{"formula": "Cs3PmSb2O6", "sg": "No. 164", "xc": "DFT-r2SCAN", "hole mass (in the ab plane) [m_e]": 1.1, "hole mass (along c) [m_e]": 1.8}
{"formula": "HfGeSe6", "sg": "No. 12", "xc": "DFT-HSE06", "calculated least direct gap [eV]": 0.68, "calculated band gap with spin-orbit coupling [eV]": 0.65, "calculated least direct gap with spin-orbit coupling [eV]": 0.65}
{"formula": "zirconium iron germanide (Zr2FeGe2)", "sg": "No. 12", "xc": "DFT-r2SCAN", "largest spin moment within a sphere [μB]": 2.23}
{"formula": "titanium chloride (Ti7Cl16)", "sg": "No. 14", "xc": "r2SCAN+U", "mean Bader basin volume (Ti) [Å³]": 11.1, "mean Bader basin volume (Cl) [Å³]": 29.7}
{"formula": "intermetallic Pt6Ag5", "sg": "No. 12", "xc": "DFT-r2SCAN", "states at Fermi level with spin-orbit coupling [per eV per atom]": 0.62}
{"formula": "magnesium nickel phosphide (Mg3Ni4P4)", "sg": "No. 71", "xc": "DFT-r2SCAN", "plasma frequency [eV]": 3.72, "rms Fermi velocity [×10⁵ m/s]": 4.24, "resistivity times mean free path [×10⁻¹⁶ Ω m²]": 15.8, "lowest plasma frequency [eV]": 2.68, "highest plasma frequency [eV]": 4.50, "resistivity times mean free path along best axis [×10⁻¹⁶ Ω m²]": 11.3}
{"formula": "lanthanum platinum gold nitride (La6Pt2AuN)", "sg": "No. 14", "xc": "DFT-r2SCAN", "volume [Å³/atom]": 28}
{"formula": "SiO2", "sg": "No. 64", "xc": "DFT-HSE06", "calculated least direct gap [eV]": 7.18, "calculated band gap with spin-orbit coupling [eV]": 7.18, "experimental value": "SiO2 (P42/mnm): optical gap = 8.75 eV (single crystal, 290 K, optical absorption threshold); SiO2 (quartz, P3121): band gap = 9.0 eV (approximate)"}
{"formula": "intermetallic Mg2RhPd", "sg": "No. 225", "xc": "DFT-r2SCAN", "volume [Å³/atom]": 15}
{"formula": "C11H11ClO3", "sg": "No. 4", "xc": "r2SCAN+rVV10", "hole mass (at 28° from a) [m_e]": 14, "hole mass (along [101]) [m_e]": 18, "hole mass (along b) [m_e]": 31}
{"formula": "intermetallic MgCu14Ga", "sg": "No. 38", "xc": "DFT-r2SCAN", "resistivity times mean free path along worst axis [×10⁻¹⁶ Ω m²]": 9.94}
{"formula": "potassium scandium uranium telluride (K3Sc2UTe6)", "sg": "No. 12", "xc": "r2SCAN+rVV10", "volume [Å³/atom]": 34}
{"formula": "intermetallic Ca2CoSn2", "sg": "No. 12", "xc": "DFT-r2SCAN", "calculated band gap [eV]": 0.0}
{"formula": "strontium zinc nitride (Sr2ZnN2)", "sg": "No. 139", "xc": "DFT-r2SCAN", "distance to the next valence band [eV]": 0.00}
{"formula": "magnesium nickel boride (MgNi4B)", "sg": "No. 191", "xc": "DFT-r2SCAN", "resistivity times mean free path along worst axis [×10⁻¹⁶ Ω m²]": 15.8}
{"formula": "scandium ruthenium rhodium germanide (ScRuRhGe)", "sg": "No. 216", "xc": "DFT-r2SCAN", "colour CIELAB (L*)": 76, "colour CIELAB (a*)": 1, "colour CIELAB (b*)": 8, "colour CIELAB (C*)": 8}
{"formula": "erbium nickel germanide (ErNiGe2)", "sg": "No. 63", "xc": "DFT-r2SCAN", "colour CIELAB (L*)": 75, "colour CIELAB (a*)": 1, "colour CIELAB (b*)": 0.00, "colour CIELAB (C*)": 1}
{"formula": "C14H19NO4", "sg": "No. 2", "xc": "r2SCAN+rVV10 shifted to the HSE06 gap", "refractive index at long wavelengths": 1.70, "electronic permittivity": 2.90, "refractive index at 589 nm": 1.74, "birefringence at long wavelengths": 0.231, "birefringence at 589 nm": 0.270, "Abbe number": 28}
{"formula": "intermetallic SrYPd2Ga2", "sg": "No. 164", "xc": "DFT-r2SCAN", "quadrupole coupling size (Ga) [MHz]": 54.3, "highest NQR line (Ga) [MHz]": 27.2}
{"formula": "strontium plutonium oxide (Sr2PuO4)", "sg": "No. 55", "xc": "DFT-r2SCAN", "hole mass (along b) [m_e]": 8.3, "hole mass (along a) [m_e]": 44}
{"formula": "C15H13ClO5", "sg": "P-1", "xc": "r2SCAN+rVV10", "electrons per atom (filled shells, Cl 3p)": 5.0, "band centre from the valence band top (filled shells, Cl 3p) [eV]": -3.96}
{"formula": "TlCrIrO6", "sg": "P312", "xc": "DFT-r2SCAN", "nearest neighbours (Cr–O) [Å]": 1.92, "nearest neighbours (Ir–O) [Å]": 1.94, "nearest neighbours (Tl–O) [Å]": 2.29}
{"formula": "ZnGe2Cl6", "sg": "No. 15", "xc": "r2SCAN+rVV10", "electrons per atom (filled shells, Zn 3d)": 10, "band centre from the valence band top (filled shells, Zn 3d) [eV]": -6.13, "electrons per atom (filled shells, Ge 4s)": 1.9, "band centre from the valence band top (filled shells, Ge 4s) [eV]": -5.57, "electrons per atom (filled shells, Ge 4p)": 1.6, "electrons per atom (filled shells, Cl 3p)": 5.4}
{"formula": "Rb2NaInBi2", "sg": "Ibam", "xc": "r2SCAN+rVV10", "formation energy [eV/atom]": -0.5}